Formula, Symmetry, System, Method, Remark, Result, observed
alpha-PbO2, Pbcn, -, GAM, -, calculated band gap 0.00 eV, "PbO2 (β, P42/mnm): optical gap 1.7 eV"
hexagonal molybdenum(IV) telluride, P63mc, "nanosheet, 1L nanosheet", LDA, -, calculated direct band gap 1.249 eV, bulk MoTe2 (P63/mmc): smallest direct gap 1.06 eV (spectroscopic ellipsometry)
orthorhombic NiScP, Pnma, -, HSE06, doubtful: it includes the strain energy of another functional's geometry, formation enthalpy -1.34 eV atom⁻¹, -
monoclinic Al2Ga2TeSeS2, Pm, -, r2SCAN+D3(BJ), -, V/N 24.6 A^3/atom, -
BiInMn2O6, R3, "As substituting for Bi, 1 in 4", r2SCAN+rVV10, -, substitution energy E_sub 1.45 eV, -
monoclinic Zr3ScSb2P2, Cm, -, HSE06, -, calculated band gap 0.00 eV, -
rhombohedral Zn3Cd4SeTe6, R3m, "Sb substituting for Te (site 3 of 6), 1/18 substitution", HSE06, doubtful: it includes the strain energy of another functional's geometry, substitution energy E_sub 1.88 eV, -
monoclinic KRbSe5, Cm, -, HSE06, -, calculated direct band gap 1.906 eV; orientationally averaged effective hole mass (harmonic average) 0.541 mₑ, -
tetragonal Pd4Ca2PAs3, P-4m2, "neutral Ca self-interstitial, supercell size: 40 atoms", r2SCAN, -, density of states N(E) averaged over approximately E_F ± 0.4 eV 0.358 states/eV per atom, -
trigonal Nb2V2C3Si, P3m1, "Ta substituting for vanadium (site 3 of 4), dopant: Ta, 8.33%", PBEsol, -, density of states N(E) averaged over approximately E_F ± 0.4 eV 0.536 states/eV per atom, -
L12 Rh3Sc(111), -, 4.5 Å slab, r2SCAN+SOC, -, surface formation energy 2.04 J/m2, -
tetragonal Pd2Nb(110), I4/mmm, 11.8 Å slab, HSE06, -, electron work function 4.71 eV, -
Sr2Pt2Al3, C2/m, "(001) surface, 6.5 Å film", HSE06, doubtful, electron work function 3.43 eV, -
La2Co3Ir, R-3m, -, MACE-MPA-0 (machine-learned potential), -, shear modulus (VRH average) 19.17 GPa; VRH Young's modulus 54.48 GPa; Γ-point frequency of the computational cell's topmost phonon branch 185.3 cm^-1; mixing enthalpy with respect to Fd-3m LaIr2 and Fd-3m LaCo2 -21.00 meV per atom; Poisson's ratio (Voigt–Reuss–Hill average) 0.420; isotropic aggregate V_P 3.669 km s⁻¹, -
trigonal GaB2P3, P3m1, "Zn substituting for Ga (site 1 of 2), 1/8 substitution", PET-OMAD-S+D3(BJ) (machine-learned potential), -, substitution energy E_sub 0.16 eV, -
orthorhombic HfZn2O4, Pbam, "Nb substituting for Hf, 1/4 substitution", LDA, doubtful: it includes the strain energy of another functional's geometry, substitution energy E_sub 3.33 eV, -
tetragonal Al6Cu2Ni3Co, P4mm, "Hg substituting for Al (site 2 of 6), dopant: Hg, 16.7%", HSE06, -, density of states N(E) averaged over approximately E_F ± 0.4 eV 0.217 states/eV per atom; spin polarization around the Fermi energy -5.10 %; total spin magnetic moment of the cell 1.499 μ_B; largest atomic spin magnetic moment 1.318 μ_B, -
rhombohedral Fe25Al2, R-3m, distant dopant pair, MEAM (force field), "doubtful: the cells may differ in a second way, such as a distortion that only some of them made, so their differences needn't come from the stated change", pair interaction energy E_int (negative values indicate attraction) -0.030 eV, -
orthorhombic LaSeCl(100), Pnma, 18.8 Å slab, HISS, -, IP 6.62 eV, -
MgV2O2F8, C2/m, -, HISS, -, calculated direct band gap 6.413 eV, -
rock-salt BaO, Fm-3m, -, HSE06, -, compression modulus 75 GPa, bulk modulus 72 GPa (adiabatic)
orthorhombic Al2Zn9Mg3(010), Immm, 9.5 Å slab, r2SCAN, -, surface formation energy 1.05 J/m2, -
tetragonal ZnCoRhTa, I-4m2, -, HSE06, doubtful: it includes the strain energy of another functional's geometry, formation enthalpy -0.35 eV atom⁻¹, -
tetragonal yttrium orthoniobate, -, "In substituting for Y, 1/8 substitution", DD-r2SCANH, -, calculated largest energy gap near the Fermi level 5.981 eV; calculated gap between the highest occupied and lowest unoccupied levels 5.981 eV, "undoped YNbO4 (monoclinic fergusonite, C2/c): band gap 4.56 eV (powder, 300 K, diffuse reflectance)"